At the PBEsol level, TiNbSi4 [F222] (+1.5% biaxial strain in the (100) plane) shows a volume per atom of 14.4 Å³/atom.
According to r²SCAN+rVV10, a sheet of MnBiSbTe4 (+2.4% biaxial strain in its plane) has an EA of 4.34 eV.
According to PBE, 6H-carborundum [P6_3mc] (+1.8% shear strain between [11-20] and [0001]) has a hole effective mass (harmonic mean over directions) of 0.649 m_e, a ΔE vs. the undeformed cell of 1.708 meV/atom and a stress in shear of 2.885 GPa. When unstrained SiC (6H, P63mc) is measured, the hole mass is 1 m_e.
According to SevenNet-0 (machine-learned potential), PdAgCu2 [P4/mmm] (+1.5% biaxial strain in the (001) plane) has a volume per atom of 14.3 Å³/atom.
At the PET-OMat-S (machine-learned potential) level, BaSrZr2O6 [Fm-3m] shows a volume per atom of 14.9 Å³/atom.
According to r2SCAN, Mn3ZnFe8O16 [R3m] has a net magnetic moment μ of 0.89 μB/atom.
According to PBE, wurtzite InSb [P63mc] (remark: without LO-TO splitting) has a highest-frequency Γ mode without LO–TO splitting of 166 cm⁻¹. In the lab, InSb (F-43m) shows a highest zone-centre phonon of 184.8 cm⁻¹.
At the SevenNet-0 (machine-learned potential) level, Ga6P4AsSb [Cm] shows a minimum optical phonon frequency ω_min at the Γ point (imaginary modes negative) of 50.52 cm⁻¹.
According to PBEsol, K2TeOF4 [Cmcm] (at 4.5 GPa) (remark: doubtful) has a hole effective mass (harmonic mean over directions) of 6.403 m_e.
According to r2SCAN, TaTi3Si3Ge [Pm] has a Ta-site bond length averaged over the 7 nearest neighbours of 2.663 Å.
According to vdW-DF2, ZrTi7Si8 [Pmmm] has a density of states within about 0.4 eV of the Fermi energy of 0.670 states/eV per atom.
According to SCAN, CsCl-type MnRh (remark: doubtful) has a density of states within about 0.2 eV of the Fermi energy of 0.783 states/eV per atom and a mean magnitude of the group velocity on the Fermi surface of 4.171 10⁵ m/s.
At the GW (G0W0@PBE) level, cubic perovskite lead metastannate shows a calculated direct gap Eg,dir of 3.774 eV. In experiments on PbSnO3 (Fd-3m), the band gap is 2.8 eV (powder, UV-vis diffuse reflectance).
At the PBE level, AlN (aluminium nitride) [F-43m] (+1.6% uniaxial strain along [111]) shows a calculated direct gap Eg,dir of 3.784 eV. Experiment gives AlN (F-43m) a smallest direct gap of 5.93 eV (film, spectroscopic ellipsometry).
At the LDA level, Na3As (trisodium arsenide) [P6_3/mmc] shows a calculated bandgap of 0.21 eV.
According to PBE, Te (tellurium) [Cmmm] has a density of states within about 0.4 eV of the Fermi energy of 0.579 states/eV per atom.
At the r2SCAN level, Ti4NbN5 [R-3m] shows a volume per atom of 9.8 Å³/atom.
At the PBE+D3 level, InGaS2 [P6_3mc] (remark: doubtful: it includes the strain energy of another functional's geometry) shows an E_f of -0.63 eV/atom.
According to MACE-MPA-0 (machine-learned potential), VTaSi2 [R-3m] has a single-crystal elastic constant C44 of 134.1 GPa, an isotropic Poisson ratio (VRH) of 0.274, a longitudinal wave speed cL in a polycrystal of 5.120 km/s, a speed of sound (shear waves, polycrystal) of 2.857 km/s and an elastic Debye temperature θD of 383.3 K.
At the PBE level, MnNiAl4 [I4/mmm] shows a crystallographic density Dx of 3.971 g cm⁻³, a mean distance to the closest neighbouring atom of 2.473 Å, an a-axis lattice constant of 5.876 Å, a unit-cell parameter c of 5.366 Å and a Ni-site bond length averaged over the 10 nearest neighbours of 2.515 Å.
At the CHGNet 0.3.0 (machine-learned potential) level, SrLaFeTiO6 [F-43m] (+0.75% uniaxial strain along [111]) shows a ΔE vs. the undeformed cell of -1.922 meV/atom and a uniaxial stress (tension positive) of 0.590 GPa.
At the WC level, zincblende cadmium monoxide (remark: without LO-TO splitting) shows a highest-frequency Γ mode without LO–TO splitting of 336 cm⁻¹. In the lab, CdO (rocksalt, Fm-3m) shows a highest zone-centre phonon of 262 cm⁻¹ (infrared measurements).
According to PBE+U, Mg2MnNb2O8 [C2/c] has a maximum atom-resolved spin moment of 4.610 μ_B.
At the PBE level, CeAu4Si2 [Cmmm] (+3% biaxial strain in the (100) plane) shows a maximum atom-resolved spin moment of 0.680 μ_B and an average in-plane stress (tensile positive) of 4.503 GPa.
At the GLLB-SC level, Mo2SSe3 [P3m1] (+2% biaxial strain in the (0001) plane) shows a calculated bandgap of 0.77 eV.
According to PBE, CrFe3Si4 [R3] has a density of states within about 0.2 eV of the Fermi energy of 0.690 states/eV per atom, a spin polarisation of the electronic states near the Fermi level of -17.35 % and a maximum atom-resolved spin moment of 0.902 μ_B.
According to CHGNet 0.3.0 (machine-learned potential), 4H-elemental silicon has an arithmetic mean of the Voigt and Reuss shear moduli of 44.04 GPa, a Hill-averaged Young's modulus of 110.4 GPa, a single-crystal elastic constant C11 of 133.9 GPa, a single-crystal elastic constant C12 of 48.13 GPa, a single-crystal elastic constant C13 of 40.57 GPa and a single-crystal elastic constant C33 of 146.6 GPa. As measured, Si (Fd-3m) has a shear modulus of 68.1 GPa (isotropic-solid value) and a Young's modulus of 163 GPa (single crystal, listed for {111} crack plane).
According to HSE06, α-quartz silicon(IV) oxide [P3_221] has a calculated bandgap of 7.59 eV. Experiment gives SiO2 (P3221) a band gap of 9.0 eV (quartz, approximate).
At the PBE+D3(BJ) level, TaSnS3Se [P3m1] shows an E_f of -0.73 eV/atom.
At the PET-OMAD-S (machine-learned potential) level, NbMo3 [R-3m] shows a single-crystal elastic constant C44 of 97.86 GPa, an isotropic Poisson ratio (VRH) of 0.345, a longitudinal wave speed cL in a polycrystal of 5.848 km/s, a speed of sound (shear waves, polycrystal) of 2.847 km/s and an elastic Debye temperature θD of 379.4 K.
At the GLLB-SC level, MoWSSe3 [P3m1] (+1.5% uniaxial strain along [0001]) shows an electron effective mass m* of 0.72 m_e.
At the LDA level, Ca2CuO2Cl2 (CCOC) [I4/mmm] shows a density of states within about 0.2 eV of the Fermi energy of 0.117 states/eV per atom.